Calculated properties

crystal & symmetry & case & theory & remark & result & experimental value \\
\hline
chalcopyrite CuInS2(110) surface & - & 3.9 Å thick film & r2SCAN & - & electron affinity χ 3.93 eV & CuInS2 (chalcopyrite, I-42d): electron affinity 4.04 eV \\
ordered Ga0.5Al0.5As & Cm, #8 & Si atom occupying a Ga lattice site (site 2 of 2), substitution level 1/9 & LDA & - & computed widest DOS gap near the Fermi level EF 0.989 eV; computed highest occupied to lowest unoccupied eigenvalue gap 0.000 eV & - \\
δ-WN & - & - & r2SCAN & - & average DOS within approximately ±0.4 eV of the Fermi level 0.504 states/eV per atom & - \\
ordered In0.25Ga0.75As & Amm2, #38 & neutral vacant In site, 32-atom cell, μi = μi(pure element) & PET-OMAD-S (machine-learned potential) & - & formation energy 2.62 eV & - \\
NiCuAl & Cm, #8 & - & PET-OMat-S (machine-learned potential) & - & compression modulus 142 GPa & - \\
RbSr3AsSe2 & P4/mmm, #123 & Sn atom occupying an As lattice site, substitution level 1/4 & PBE+D3(BJ) & - & average DOS within approximately ±0.4 eV of the Fermi level 0.329 states/eV per atom & - \\
NiAl3 & P2_1/m, #11 & - & PBEsol & - & volume 14.2 Å³ per atom & - \\
ordered Ta0.2Nb0.8N & P-6m2, #187 & neutral Ta antisite on the Nb site (site 1 of 2), periodic cell with 40 atoms & PBEsol & - & average outward displacement of the defect's nearest neighbors -0.009 angstrom; largest host-atom relaxation distance 0.010 angstrom & - \\
Ca3P2O8 & R-3m & - & LDA & doubtful: it includes the strain energy of another functional's geometry & enthalpy of formation -3.20 eV atom⁻¹ & Ca3P2O8 (phase not stated): formation enthalpy -4120.8 kJ/mol (single crystal, 298 K) \\
Zr3Zn & P63/mmc & - & PBEsol & - & crystal density 7.086 g/cm^3; ⟨dNN⟩ 2.962 angstrom; lattice constant a 6.072 angstrom; unit cell dimension c 4.977 angstrom; average distance from Zr to its 12 nearest neighbors 3.045 angstrom; average distance from Zn to its 12 nearest neighbors 3.025 angstrom & - \\
Pt2AgZn & Pmmm, #47 & +1% biaxial strain in the (100) plane, {100} in the parent tetragonal cell & PBEsol & - & average DOS within approximately ±0.4 eV of the Fermi level 0.384 states/eV per atom & - \\
ordered Sn0.5Si0.5O2 & P2_1, #4 & - & SevenNet-0+D3(BJ) (machine-learned potential) & doubtful: it relaxed to a cell whose proportions differ from the given one's by over 8% & compression modulus 26 GPa & - \\
RuRh & P-6m2 & (11-20) surface, 6.7 Å film & PBEsol & - & surface formation energy 3.29 J/m^2 & - \\
InAlGaSbAs2 & C2, #5 & - & PBEsol & - & excess enthalpy over a mechanical mixture of Imm2 InAl2SbAs2 and Imm2 InGa2SbAs2 2.150 meV/atom & - \\
tetragonal BiOI & P4/nmm & sheet, 3 layers & LAK & - & ionisation energy 6.58 eV & - \\
NbMoSe3Te & P3m1, #156 & Cl atom occupying a Se lattice site (site 1 of 3), substitution level 1/12 & rev-vdW-DF2 & doubtful: the cells may differ in a second way, such as a distortion that only some of them made, so their differences needn't come from the stated change & ΔE_sub 0.37 eV & - \\
W6C5 & C2/m & (110) surface, 13.1 Å film & r2SCAN & - & ⟨dNN⟩ 2.070 angstrom; distance between the top and bottom atomic planes of the slab 11.97 angstrom; minimum distance between any two atoms 1.956 angstrom & - \\
Bi2O2Se & I4/mmm & (101) surface, 11.2 Å film & HSE06@PBE & - & ionisation energy 5.14 eV & Bi2O2Se (I4/mmm): ionisation energy 5.1 eV (n-type, valence band level) \\
alpha-cristobalite-like CO2 & P41212 & (100) surface, 8.1 Å film & PBEsol & - & electron affinity χ 3.56 eV & - \\
ordered LiBr0.75Cl0.25 & Pm-3m, #221 & - & PET-MAD-S 1.6 (machine-learned potential) & - & polycrystalline shear modulus in the Voigt-Reuss-Hill approximation 19.30 GPa; aggregate Young's modulus Y (VRH) 47.49 GPa; excess enthalpy over a mechanical mixture of Fm-3m LiCl and Fm-3m LiBr 10.96 meV/atom; Poisson's ratio (Voigt–Reuss–Hill average) 0.230; polycrystalline longitudinal sound velocity 4.136 km/s; polycrystalline shear wave velocity 2.449 km/s & - \\
GeSi11 & Pmm2 & neutral Si vacancy (site 3 of 7), 24-atom cell, Si-rich & MACE-MPA-0 (machine-learned potential) & - & formation energy 2.69 eV & - \\
chalcostibite CuSbS2 & Pnma & - & PBE & doubtful: it includes the strain energy of another functional's geometry & enthalpy of formation -0.21 eV atom⁻¹ & formation enthalpy -127 kJ/mol (at 298 K, by electromotive force measurements) \\
TiW2 & Cmmm & (010) surface, 20.2 Å film & PBE & - & surface formation energy 2.65 J/m^2 & - \\
BaCu2O2 & I4_1/amd, #141 & - & MACE-MPA-0+D3(BJ) (machine-learned potential) & - & enthalpy of formation -1.41 eV atom⁻¹ & - \\